Q: What does GGA-PBEsol give for NiTaO4 (space group I41md)?
A: The net moment is 0.2 μB per atom.

Q: What does optB88-vdW give for In2Sb4O8BrCl (space group I4/mmm)?
A: The volume is 16 Å³ per atom.

Q: What does r²SCAN give for a (11-20) slab of Ca2Ni3CuSi2 (space group P3m1) (film thickness 9.9 Å)?
A: The calculated band gap is 0.0 eV.

Q: What does PET-OMAD-S (machine-learned potential) give for a neutral La vacancy in LaRu2Sb2 (space group P4/nmm) (30-atom cell, from the pure elements)?
A: The defect formation energy is 3.9 eV.

Task: estimate the PET-MAD-S 1.6 (machine-learned potential) result for the (10-10) surface of ZrTaAlC (space group P63mc) (10.9 Å film).
Answer: surface energy 2.6 J/m²

Task: estimate the r²SCAN result for a neutral Cr interstitial in CuInCrS4 (space group Imma) (28-atom cell, from the pure elements).
Answer: defect formation energy -2.4 eV

Task: estimate the HSE result for neutral Ar(i) in Nb6Mn3O11 (space group P-3m1) (40-atom simulation cell) (remark: not the ground state).
Answer: calculated widest gap near the Fermi level 1.111 eV, calculated gap between filled and empty levels 1.111 eV, net spin moment of the cell 30 μB and largest spin moment on one atom 4.483 μB

Task: estimate the GGA-PBEsol result for BaIrAlO6 (space group P312).
Answer: volume 14 Å³ per atom

Q: What does HSE give for neutral Ca(Y) (site 1 of 2) in Ca2Y3S6 (space group C2/m) (33-site supercell, all Δμ = 0 relative to the elemental phases) (remark: doubtful: it includes the strain energy of another functional's geometry)?
A: The defect formation energy is -0.1 eV.

Task: estimate the optB86b-vdW result for a (11-20) slab of LaHfAs2 (space group R-3m) (film thickness 10.0 Å).
Answer: work function 3.5 eV

Task: estimate the TPSSh result for Zn2YIn3Ge2N8 (space group C2) (remark: doubtful: it includes the strain energy of another functional's geometry).
Answer: energy of mixing from ZnY2GeN4 and ZnIn2GeN4 in the I-42m structure -7.367 meV/atom

Q: What does HSE06+SOC give for neutral O(i) in Ca2PbI6 (space group P-31m) (27-atom simulation cell)?
A: The calculated widest gap near the Fermi level is 2.826 eV and the calculated gap between filled and empty levels is 2.826 eV.

Task: estimate the LDA result for a sheet of Fe3GeTe2 (space group P63/mmc) (1 layer).
Answer: density of states within about 0.2 eV of the Fermi level 0.841 states/eV per atom, spin polarisation near the Fermi level -11.02 % and largest spin moment on one atom 2.283 μB

Q: What does MACE-MPA-0 (machine-learned potential) give for Na(Hf) in HfNb2C2 (space group C2/m) (substituted fraction x = 1/7)?
A: The substitution energy is 3.9 eV.

Task: estimate the LDA result for a (110) slab of Pd7Al3 (space group C2/m) (film thickness 15.4 Å) (remark: doubtful: it includes the strain energy of another functional's geometry).
Answer: surface energy 2.2 J/m²

In experiments on NiV2O6 (P-1), the volume is 10.88 Å³/atom (diffraction).
Task: estimate the HSE result for NiV2O6 (space group Amm2).
Answer: volume 14 Å³ per atom